Computed values

We ran HISS on CuPdSc₂ in Fm-3m and found that its volume is 17.7 Å³ per atom.
We ran DFT-r2SCAN on MnPtZn2 in I4/mmm (at 3 GPa) and found that its volume is 13.8 Å³ per atom.
When Ag2ZnSnS4 in P-42c is calculated with DFT-r2SCAN, the volume is 22.9 Å³ per atom.
When SnIr₃Ca₂ in R-3m is calculated with DFT-PBEsol, the volume is 18.8 Å³ per atom.
When Pb₃Pt₃Se₅Te in P3m1 is calculated with DFT-r2SCAN, the volume is 24.2 Å³ per atom.
When Pd₂Co₆SiGe₃ in P3m1 is calculated with PET-OMat-S (machine-learned potential), the volume is 12.7 Å³ per atom.
We ran rVV10 on C₂F₆Zn in P2₁/c (P = 2 GPa) and found that its volume is 12.0 Å³ per atom.
When AlGa₃InSb₅ in Cm (ε_[1-100] = +3%, uniaxial) is calculated with DFT-PBEsol, the volume is 30.3 Å³ per atom.
We ran rev-vdW-DF2 on PtSnS₂Te₂ in P2/m (-1.2% isotropic strain within the (001) plane) and found that its volume is 24.6 Å³ per atom.
When Rh₂TaB₄ in Immm is calculated with HSE12, the volume is 9.3 Å³ per atom.
When Cu₂Si₃ in P-3m1 is calculated with AM05, the volume is 14.1 Å³ per atom.
We ran DFT-r2SCAN on Fe3N2 in R-3c (spins 120° order) (remark: doubtful) and found that its volume is 10.1 Å³ per atom.
When La4RhCu3 in Pmm2 is calculated with DFT-r2SCAN, the volume is 24.8 Å³ per atom.
We ran DFT-r2SCAN on PbCu₂S₂Te in Imm2 (P = 1 GPa) (remark: doubtful: it relaxed to a cell whose proportions differ from the given one's by over 8%) and found that its volume is 23.2 Å³ per atom.
We ran DFT-PBEsol on CsCl-type PdMn (-1% isotropic strain within the (111) plane) (remark: not the ground state) and found that its volume is 14.3 Å³ per atom. Experiment gives unstrained PdMn (Pm-3m) a volume of 15.63 Å³/atom (diffraction).
When AlIrZrBe in F-43m is calculated with MACE-MPA-0 (machine-learned potential), the volume is 14.9 Å³ per atom.